Computed values

According to SOGGA, Pt2NiAgAl6 (space group P3m1) (remark: doubtful: it includes the strain energy of another functional's geometry) has an E_form of -0.6 eV atom⁻¹. At the GGA-PBEsol level, intermetallic AgIn (space group No. 11) shows a unit-cell parameter a of 3.388 Å, a lattice parameter b of 4.516 Å, a c of 5.560 Å, a volumetric mass density of 9.107 g cm⁻³, a nearest-neighbor distance averaged over all atoms of 2.823 Å and an angle between the a and c axes of the conventional cell of 107.3 °. At the revM11 level, scandium lanthanum selenide (ScLaSe3) (space group No. 11) shows a calculated E_gap of 6.3 eV. When H4MnAs3NS6 (R3) is measured, a = 9.187, c = 10.854 Å (93 K, diffraction). According to r²SCAN, H4MnAs3NS6 (space group No. 146) has a unit-cell parameter a of 9.263 Å and a c of 11.11 Å.